Calculated properties

| Compound | Space group | System | Theory | Remark | Computed direct band gap [eV] | experiment |
|---|---|---|---|---|---|---|
| wurtzite boron nitride | - | - | r²SCAN | - | 8.998 | BN (hexagonal layered, P63/mmc): smallest direct gap 6.36 eV (film, 300 K, photocurrent excitation spectroscopy) |
| GaAlN2 | P4/mmm | - | PBE0@PBE | - | 4.173 | - |
| potassium hexafluorosilicate | Fm-3m | (111) biaxial strain, ε<sub>∥</sub> = +1%, ε<sub>⊥</sub> = 0 | HSE06@PBE | - | 10.33 | unstrained K2SiF6 (Fm-3m): optical gap 9.6 eV (powder, 7.3 K, exciton peak in synchrotron VUV luminescence excitation spectrum) |
| Al<sub>2</sub>CTe | R3m | - | rev-vdW-DF2 | doubtful: the gap is so narrow that the bands may be crossed or inverted | 0.670 | - |